Calculated properties

TiCo2RuSi5 [P3m1]
functional: PET-OMat-S (machine-learned potential)
remark: doubtful: it relaxed to a cell whose proportions differ from the given one's by over 8%
bulk modulus K: 154 GPa

Ga2STe2 [C2/m]
functional: r2SCAN+D3(BJ)
electron effective mass: 0.30 m_0

Al2B3N3P2 [I-4m2]
functional: r2SCAN
average DOS within approximately ±0.2 eV of the Fermi level: 0.242 states/eV per atom

ordered In0.25Ga0.75P [P3m1], -3% biaxial strain in the (10-10) plane, other dimensions held
functional: HSEsol
computed minimum direct band gap: 1.511 eV

Cu2CdGeS2Se2 [C2]
functional: PBEsol
E_f: -0.4 eV per atom

foordite (SnNb2O6)
functional: LDA
computed electronic band gap: 1.8 eV
experimental value: band gap = 2.3 eV

C6H8Cl2N2Pd [P2/c], +1% biaxial strain in the (010) plane
functional: BEEF-vdW
electron effective mass: 1.80 m_0

Sc2C [P-3m1], -0.75% biaxial strain in the (0001) plane
functional: rVV10
average DOS within approximately ±0.2 eV of the Fermi level: 0.874 states/eV per atom
average v_F: 1.981 10⁵ m/s
E_strain: 1.533 meV atom⁻¹
half-trace of the in-plane stress tensor (compression negative): -1.852 GPa

FrCrTe2 [R-3m]
functional: MS2
atomic volume: 33 Å³/atom

Au8InSn2 [C2/m], -2.25% biaxial strain in the (001) plane, other dimensions held
functional: PBEsol
mean distance to the closest neighbouring atom: 2.853 Å
shortest Au–neighbor distance in the first coordination shell: 2.842 Å
longest Au bond length in the first coordination shell: 3.083 Å

Au3AlSbBi [P2_1/m]
functional: r2SCAN
average DOS within approximately ±0.4 eV of the Fermi level: 0.352 states/eV per atom

Ba3RuO6 [C2/m]
functional: PBEsol
average DOS within approximately ±0.2 eV of the Fermi level: 0.558 states/eV per atom
spin polarisation near the Fermi level: 93.87 %
largest local spin magnetic moment μ_spin: 1.252 μ_B